Formula & Space group & System & Functional & Remark & Result & measured \\
\hline
Ba2Rh3IrSn4 & P-4m2 & Sb substituting for Sn (site 2 of 3), 1 in 16 & r2SCAN+rVV10+SOC & - & electronic DOS in a window of about ±0.4 eV centered on the Fermi energy 0.592 states/eV per atom & - \\
Ge$_2$Sb$_4$Se$_3$Te$_5$ & Cm & - & optPBE-vdW & - & theoretical gap between the highest occupied and lowest unoccupied levels 0.191 eV & - \\
AgZnCdAlS$_4$ & I$\bar{4}$ & - & HSE06 & - & theoretical electronic band gap 2.74 eV & - \\
PdAuIn4 & P4/mmm & (101) surface, 14.9 Å film & LDA (VWN) & - & electronic DOS in a window of about ±0.2 eV centered on the Fermi energy 0.435 states/eV per atom & - \\
Ag3CuCo2Sn2 & R-3m & neutral Cu-on-Co antisite, 32-atom cell & HSE06 & doubtful & net μ$_{spin}$ per cell 12.18 μB; maximum atom-resolved spin moment 1.921 μB & - \\
Mg$_3$GaSn$_4$ intermetallic & Pmmm & neutral $\mathrm{Sn_{Ga}}$, simulation box of 32 atoms & HSE06 & - & electronic DOS in a window of about ±0.4 eV centered on the Fermi energy 0.402 states/eV per atom & - \\
scheelite-type barium tungstate & - & neutral $\mathrm{Vac_{W}}$, simulation box of 24 atoms & HSE06 & - & theoretical largest energy gap near the Fermi level 3.062 eV; theoretical gap between the highest occupied and lowest unoccupied levels 3.062 eV; net μ$_{spin}$ per cell 6 μB; maximum atom-resolved spin moment 1.290 μB & - \\
Rb2Sc2Bi2Se & I4/mmm & - & HISS & - & electronic DOS in a window of about ±0.4 eV centered on the Fermi energy 0.154 states/eV per atom & - \\
Fr4IrO4 & C2/m & - & PBEsol & not the ground state & unit cell dimension a 10.69 angstrom; unit cell dimension b 6.714 angstrom; lattice constant c 6.859 angstrom & - \\
barium strontium oxide (Ba$_2$SrO$_3$) & Fddd & $\mathrm{Cl_{O}}$ (site 1 of 2), 1 of 12 replaced & r2SCAN & - & theoretical largest energy gap near the Fermi level 2.600 eV; theoretical gap between the highest occupied and lowest unoccupied levels 0.000 eV & - \\
Ti2CPb & C2/m & - & HSE06 & - & bulk modulus B$_0$ 127 GPa & - \\
V$_2$WSi$_5$Ge & C2 & - & r2SCAN & - & volume 13.1 Å³/atom & - \\
Sc$_4$RuInGa$_2$ intermetallic & R$\bar{3}$m & neutral $\mathrm{Vac_{Ga}}$, simulation box of 32 atoms & HSE06 & - & electronic DOS in a window of about ±0.4 eV centered on the Fermi energy 0.335 states/eV per atom & - \\
LiAlSi$_2$O$_6$ & C222 & neutral $\mathrm{Vac_{O}}$ (3-fold site), 40-atom simulation cell, with respect to the elemental phases & r2SCAN+D3(BJ)-ATM & - & E$_{form}$ 6.27 eV & - \\
CdHg2Te3 & I-4m2 & (100) surface, 4.6 Å film & r2SCAN+D4+SOC & doubtful: it includes the strain energy of another functional's geometry & E$_{surf}$ 0.23 J/m2 & - \\
cesium lead indium bromide (CsPbInBr$_6$) & P312 & - & PBEsol & - & ρ$_{calc}$ 4.160 g/cc; average nearest-neighbor distance 2.824 angstrom; unit cell dimension a 7.438 angstrom; lattice constant c 7.785 angstrom; mean nearest-neighbor distance d$_{NN}$(Br) 2.689 angstrom & - \\
copper vanadium fluoride (CuV$_2$F$_{12}$) & - & $\mathrm{O_{F}}$ (site 6 of 6) in a sheet, O doping level: 2.08% & r2SCAN & doubtful & conduction band minimum below the vacuum level 7.97 eV & - \\
KC$_2$N$_5$H$_4$O$_6$ & P1 & - & SevenNet-l3i5+D3(BJ) (machine-learned potential) & doubtful: it relaxed to a cell whose proportions differ from the given one's by over 8% & volume 12.0 Å³/atom & - \\
titanium tin platinum sulfide (TiSn$_2$PtS$_8$) & P$\bar{3}$m1 & $\mathrm{Bi_{Sn}}$, 1 of 6 replaced & SG4 & doubtful: it includes the strain energy of another functional's geometry & substitutional energy 1.50 eV & - \\
Ba$_4$CaZn intermetallic & P4/mmm & - & r2SCAN+SOC & - & theoretical electronic band gap 0.00 eV & - \\
AgInSe2 & R-3m & (11-20) surface, 5.9 Å film & PBEsol & - & theoretical electronic band gap 0.00 eV & bulk AgInSe2 (chalcopyrite, I-42d): band gap 1.2 eV (298 K) \\
ZrRh$_2$Cu intermetallic & P4/mmm & - & r2SCAN+D3(BJ) & - & electronic DOS in a window of about ±0.4 eV centered on the Fermi energy 0.769 states/eV per atom & - \\
Ca$_3$Pt$_7$Cu$_2$ intermetallic & C2/m & neutral $\mathrm{Cu_{Pt}}$ (6-fold site), simulation box of 36 atoms & HSE06 & - & electronic DOS in a window of about ±0.4 eV centered on the Fermi energy 0.359 states/eV per atom & - \\
Mg2PdAl & P63/mmc & (11-20) surface, 10.9 Å film & v2-sregTM & - & workfunction 4.26 eV & - \\
KAgF$_3$ (potassium trifluoroargentate(II)) & Pnma & - & r2SCAN & - & unit cell dimension a 6.158 angstrom; unit cell dimension b 8.536 angstrom; lattice constant c 6.028 angstrom; ρ$_{calc}$ 4.275 g/cc; average nearest-neighbor distance 2.246 angstrom; separation of the closest pair of atoms 2.114 angstrom & a = 6.411, b = 8.26, c = 6.061 Å (orthorhombic distorted perovskite, 2 K, Pnma setting, powder neutron diffraction, on the paper's own axes) \\
iron aluminum boride (Fe$_4$Al$_3$B$_2$) & P4/mmm & $\mathrm{Co_{Fe}}$ (14-fold site), 1 of 16 replaced & HSE06 & - & electronic DOS in a window of about ±0.4 eV centered on the Fermi energy 0.129 states/eV per atom & - \\
rocksalt cadmium telluride & - & - & r2SCAN & - & volume 28.2 Å³/atom & CdTe (F-43m): volume 34.01 Å³/atom (diffraction) \\
MgZrPtAg intermetallic & F$\bar{4}$3m & (110) face, d$_{slab}$ = 9.3 Å & mBEEF & doubtful: it includes the strain energy of another functional's geometry & E$_{surf}$ 1.30 J/m2 & - \\
SrZn$_2$ intermetallic & P6$_3$/mmc & - & MACE-MPA-0 (machine-learned potential) & - & ΔH$_f$ -0.20 eV/atom & - \\
CoNi$_2$Sn$_4$ intermetallic & C2/m & (001) face, d$_{slab}$ = 10.0 Å & PET-OMat-S (machine-learned potential) & - & E$_{surf}$ 0.83 J/m2 & - \\
Sr3NBi & Pm-3m & Ge substituting for N, 1 in 7 & HSE06 & doubtful: it includes the strain energy of another functional's geometry & substitutional energy 2.91 eV & - \\
indium aluminum nitride (In$_3$AlN$_4$) & Pm & neutral $\mathrm{Vac_{In}}$ (site 6 of 6), simulation box of 32 atoms & LDA & - & net μ$_{spin}$ per cell 3 μB; maximum atom-resolved spin moment 0.756 μB & - \\